Calculated properties

According to PBEsol, Sr3SnTi2O9 in Cmmm has a theoretical band gap of 2.42 eV.

According to LDA, the nickel copper indium antimonide Ni2CuInSb in P3m1 has an electronic DOS in a window of about ±0.4 eV centered on the Fermi energy of 0.395 states/eV per atom.

According to MACE-MPA-0 (machine-learned potential), alpha-TeO2 has an atomic volume of 16.1 Å^3/atom. Experimentally, it has a volume of 14.70 Å³/atom (diffraction).

At the vdW-DF-cx level, Al2Ga2AsSb3 in Cm shows a formation energy from the elements of -0.20 eV/atom.

According to r²SCAN, a neutral Cr-on-Si antisite in Cr3Si in Pm-3n (32-atom cell) has an electronic DOS in a window of about ±0.4 eV centered on the Fermi energy of 0.729 states/eV per atom.

At the PBE level, Zn4Cd4SbSe5Te2 in Pmm2 (far configuration) (remark: doubtful) shows a total magnetic moment per cell of 0.229 Bohr magnetons, a maximum local spin moment of 0.023 Bohr magnetons and a pair interaction energy E_int (negative values indicate attraction) of -0.260 eV.

According to PBEsol, Cd2Pb3S3Te2 in Cm has an a of 7.279 Å, a b lattice parameter of 4.203 Å and a cell length c of 17.20 Å.

According to r²SCAN, a neutral Ni monovacancy in intermetallic Pt3NiAl4 in R3 (32-atom supercell under -0.5% (0001) biaxial strain ({111} of the parent cubic lattice)) (remark: doubtful) has an electronic DOS in a window of about ±0.4 eV centered on the Fermi energy of 0.191 states/eV per atom.

According to AM05, the (110) surface plane of cesium potassium selenide CsKSe in F-43m (5.7 Å thin film) (remark: doubtful: it includes the strain energy of another functional's geometry) has a surface energy per unit area of 0.12 J/m^2.

According to PBE, a neutral Ga antisite on the N site (site 1 of 3) in gallium aluminum nitride GaAl5N6 in P31m (36-atom supercell) has a mean outward relaxation of the nearest neighbours around the defect of 0.347 Å and a max. displacement of host atoms of 0.565 Å.

According to rVV10, alpha-SnO has an electronic DOS in a window of about ±0.4 eV centered on the Fermi energy of 0.030 states/eV per atom.

According to HSE06@PBE, SnPbSSe in R3m has a theoretical E_g (direct) of 0.184 eV.

According to PBEsol, a (110)-oriented intermetallic HfWFe2 surface in P4/mmm (6.4 Å thin film) has a work function Φ of 4.42 eV.

According to r2SCAN+D3(BJ), Mo4SSe7 in Cm has an a of 11.39 Å, a b lattice parameter of 6.575 Å, a cell length c of 6.729 Å, a theoretical density of 6.653 g/cm3, an avg. NN distance r_NN of 2.483 Å and a lattice parameter β (conventional cell) of 106.3 degrees.

At the PBEsol level, the titanium tungsten vanadium oxide Ti2WVO8 in Cm (remark: doubtful: the cell and its end members may not have kept one structure) shows a ΔH_mix relative to Ti3VO8 (Cm) and W3VO8 (Cm) of -15.29 meV atom⁻¹.

At the PBEsol level, intermetallic W2Mo in Fmmm shows an a of 3.145 Å, a b lattice parameter of 4.453 Å, a cell length c of 13.36 Å, a theoretical density of 16.46 g/cm3, an avg. NN distance r_NN of 2.722 Å and a shortest interatomic contact of 2.722 Å.

At the MACE-MPA-0 (machine-learned potential) level, a (11-20)-oriented intermetallic CoFe surface in R-3m (7.4 Å thin film) shows a surface energy per unit area of 2.37 J/m^2.

At the LDA level, the (110) surface of rutile GeO2 in P42/mnm (15.9 Å film) shows an E_vac − E_CBM of 6.95 eV.

At the PBEsol level, a neutral Ag antisite on the Au site (next to 6 Ag and 6 Au) in intermetallic Au3Ag3In2 in P2 (32-atom supercell) shows an electronic DOS in a window of about ±0.4 eV centered on the Fermi energy of 0.289 states/eV per atom.

At the PBE level, a neutral Ag monovacancy (site 1 of 3) in intermetallic Ag5CuSn2 in Pmm2 (32-atom simulation cell, with respect to the elemental phases) (remark: doubtful: it includes the strain energy of another functional's geometry) shows a formation enthalpy of -0.08 eV.

According to r2SCAN+rVV10, the (010) surface of AgGaSeTe in Cm (7.9 Å film) (remark: doubtful: it includes the strain energy of another functional's geometry) has a surface energy per unit area of 0.29 J/m^2.

According to LDA, a (11-20)-cut slab of intermetallic AgAl (≈9-Å-thick layer) (remark: doubtful) has an electronic DOS in a window of about ±0.2 eV centered on the Fermi energy of 0.430 states/eV per atom.

At the HSE06@PBE level, a (10-10)-oriented hexagonal CdTe surface (8.1 Å thin film) shows an ionization energy of 5.77 eV. As measured, CdTe (F-43m) has an ionisation energy of 5.8 eV.

According to PBEsol, the indium gallium aluminum nitride In3Ga2Al3N8 in Cm has a theoretical density of 5.641 g/cm3, an avg. NN distance r_NN of 1.948 Å, an a of 21.50 Å, a b lattice parameter of 3.267 Å, a cell length c of 5.693 Å and a lattice parameter β (conventional cell) of 94.71 degrees.

At the PBE level, SrBaF2I2 in Imma shows a formation energy from the elements of -2.93 eV/atom.

According to r²SCAN, Ag substituting for Ir (next to 3 Ga and 6 Th) in ThIrGa in P31m (1 in 9) has a substitutional energy of 1.84 eV.

According to LDA, a neutral Sc vacancy in Sc4Co7Ge6 in Im-3m (34-atom cell) has a mean outward relaxation of the nearest neighbours around the defect of -0.072 Å and a max. displacement of host atoms of 0.130 Å.

According to PBE, NiAs-type CrSb in P63/mmc has a magnetization M of 1.39 μ_B/atom.

At the EAM (force field) level, a (010)-oriented intermetallic TiTa surface in Cmmm (9.2 Å thin film) shows a surface energy per unit area of 1.65 J/m^2.

At the PBE level, Hf in Cmcm shows an a of 3.198 Å, a b lattice parameter of 5.547 Å, a cell length c of 5.059 Å, a theoretical density of 13.21 g/cm3, an avg. NN distance r_NN of 3.131 Å and an average distance between Hf and its 12 nearest neighbours of 3.166 Å. Experimentally, Hf (α, hexagonal, P63/mmc) has a density of 13.31 g/cm³ (293 K).

According to PBEsol, the scandium aluminum indium nitride Sc2AlInN4 in Cm has a K_0 of 208 GPa.

At the PBEsol level, the cadmium oxide CdO in Fm-3m (remark: doubtful) shows an electronic DOS in a window of about ±0.4 eV centered on the Fermi energy of 0.050 states/eV per atom.